DFT results

Q: What does HSE06 give for FrAg2CuTe2 [C2/m] (on the lattice of FrAg2CuSe2)?
A: The bulk elastic modulus is 17 GPa.

Q: What does HSE06+D3(BJ) give for SnO (tin(II) oxide) [Pmn2$_1$]?
A: The volume per atom is 18 Å3/atom.
As measured, SnO (P4/nmm) has a volume of 17.48 Å³/atom (diffraction).

Q: What does PBEsol give for MgLi2SiTe4 [I-42m]?
A: The lowest zone-center optical phonon frequency (negative if imaginary) is 40.98 cm⁻¹, the lowest photon energy hν with α ≥ 10 μm⁻¹ is 2.212 eV, the reflectance R at λ = 589 nm is 28.10 %, the 589 nm refractive index is 3.214, the optical extinction coefficient at a wavelength of 589 nm is 0.352 and the 193 nm refractive index is 1.658.

Q: What does HSE06+D3(BJ) give for C$_4$H$_5$BrN$_2$O [P$\bar{1}$] (at 3 gigapascals)?
A: The computed band gap is 4.7 eV.

Task: estimate the optB88-vdW result for YNiCuZn [R3m] (uniaxial [11$\bar{2}$0] strain of -2%).
Answer: average DOS within approximately ±0.2 eV of the Fermi level 0.569 states/eV per atom and average Fermi velocity 5.104 10⁵ m/s

Task: estimate the r2SCAN result for BeHg$_2$SSe$_2$ [Imm2].
Answer: volume per atom 24 Å3/atom

Task: estimate the r2SCAN result for ZrW2CrN2 [P4mm].
Answer: crystallographic density D$_x$ 12.43 g cm⁻³, nearest-neighbor distance averaged over all atoms 2.133 angstrom, lattice parameter a 3.072 angstrom, unit-cell parameter c 7.634 angstrom and average of the 5 shortest interatomic distances from the Zr site 2.225 angstrom

Task: estimate the PET-OMat-S (machine-learned potential) result for LiYbAg$_2$P$_2$ [P$\bar{3}$m1].
Answer: lowest zone-center optical phonon frequency (negative if imaginary) 64.34 cm⁻¹

Q: What does PBEsol+DMFT give for LaPtPdAl$_2$ [P4/nmm]?
A: The maximum dynamically screened moment of a d shell in the paramagnetic state is 0.002 Bohr magnetons, the max. instantaneous d moment is 0.690 Bohr magnetons and the QP mass enhancement is 1.003.

Q: What does r2SCAN give for IrPt$_4$Ag$_3$ [P3m1] (+1% equibiaxial strain in (0001)) (remark: doubtful)?
A: The largest local spin magnetic moment μ$_{spin}$ is 0.644 Bohr magnetons.

Task: estimate the LDA result for CsNa$_2$VSe$_4$ [I$\bar{4}$2m] (remark: doubtful: it includes the strain energy of another functional's geometry).
Answer: E$_f$ -0.9 eV/atom

Q: What does rev-vdW-DF2 give for Sb$_8$Se$_5$STe$_6$ [Cm] (uniaxial [100] strain of +3%)?
A: The volume per atom is 30 Å3/atom.

Q: What does r2SCAN give for BaCaAsH [P6$_3$mc] (lattice fixed to that of BaCaPH)?
A: The bulk elastic modulus is 40 GPa.

Task: estimate the revTPSS result for HgS (mercury(II) sulfide) [R3m] (lattice fixed to that of CdS).
Answer: computed band gap 0.0 eV
Measurements on unstrained HgS (phase not stated) find a band gap of 2.0 eV (pigment vermilion).

Q: What does HSE06 give for Zr$_6$MnSn$_2$ [P$\bar{6}$2m]?
A: The average DOS within approximately ±0.2 eV of the Fermi level is 0.814 states/eV per atom.

Task: estimate the rev-vdW-DF2 result for BiVSe$_4$ [C2/m].
Answer: volume per atom 24 Å3/atom

Task: estimate the HSE06 result for chalcopyrite zinc germanium diphosphide.
Answer: volume per atom 20 Å3/atom
Experimentally, it has a volume of 20.05 Å³/atom (diffraction).

Q: What does r²SCAN+rVV10 give for TaHf$_2$S$_3$Se$_3$ [Cm] (lattice fixed to that of TaPt$_2$S$_3$Se$_3$)?
A: The nearest-neighbor distance averaged over all atoms is 2.520 angstrom and the average of the 6 shortest interatomic distances from the Hf site is 2.571 angstrom.

Q: What does HISS give for MnFe$_3$B$_4$ [C2/c] (remark: doubtful: it includes the strain energy of another functional's geometry)?
A: The total energy with respect to the Pmm2-ordered phase is 17.06 meV atom⁻¹.

Task: estimate the r2SCAN result for LaCoRhPt$_3$ [Imma] (remark: not the ground state).
Answer: lattice parameter a 8.698 angstrom, b 9.602 angstrom, unit-cell parameter c 5.136 angstrom, crystallographic density D$_x$ 13.72 g cm⁻³ and nearest-neighbor distance averaged over all atoms 2.696 angstrom

Task: estimate the PBEsol result for Au$_6$PNbS$_8$ [P$\bar{4}$m2] (lattice fixed to that of Ag$_6$PNbS$_8$).
Answer: computed band gap 0.0 eV

Q: What does PBEsol give for Ti2NbCu12 [I4/m] (at 5 GPa)?
A: The average DOS within approximately ±0.4 eV of the Fermi level is 0.558 states/eV per atom.

Q: What does PBEsol give for MnPd$_3$Ag$_4$ [Immm] (magnetic moments reversed on every other (001) plane)?
A: The computed band gap is 0.0 eV.

Q: What does MACE-MPA-0 (machine-learned potential) give for Al$_2$BN$_2$Sb [P3m1] (remark: without LO-TO splitting)?
A: The top zone-centre optical mode is 1062 cm⁻¹.

Task: estimate the HSE06 result for MgZnNa$_4$Si$_2$Se$_8$ [Amm2] (at 2 gigapascals).
Answer: lattice parameter a 7.826 angstrom, b 7.823 angstrom, unit-cell parameter c 13.36 angstrom, crystallographic density D$_x$ 3.531 g cm⁻³, nearest-neighbor distance averaged over all atoms 2.419 angstrom and minimum distance from Mg to its nearest neighbors 2.557 angstrom

Q: What does r2SCAN give for Ni$_2$CoAl$_4$ [P4/mmm]?
A: The magnetic moment per atom is 0.2 μB per atom.

Task: estimate the LDA result for C6H3F3 [C2/c] (remark: doubtful).
Answer: m$_h$* (harmonic average over directions) 6.618 m0

Task: estimate the GLLB-SC result for BaCuSF (barium copper sulfide fluoride) [P4/nmm].
Answer: computed E$_g$^dir 3.144 eV
In the lab, it shows a band gap of 3.2 eV (optical measurement).

Q: What does PBEsol give for In2Te3 [I41md] (remark: doubtful)?
A: The average electron effective mass is 0.39 m0.
Experimentally, In2Te3 (F-43m) has an electron mass of 0.7 m_e (300 K).

Q: What does rev-vdW-DF2 give for ZrSnS$_2$Te$_2$ [P$\bar{3}$m1]?
A: The E$_f$ is -0.7 eV/atom.

Q: What does PBEsol give for MnGe$_7$SeTe$_7$ [Cm] (remark: doubtful: the gap is so narrow that the bands may be inverted)?
A: The average electron effective mass is 0.82 m0.

Task: estimate the LDA result for GaAl$_3$P$_2$As$_2$ [Amm2] (-0.8% equibiaxial strain in (010)).
Answer: computed E$_g$^dir 1.334 eV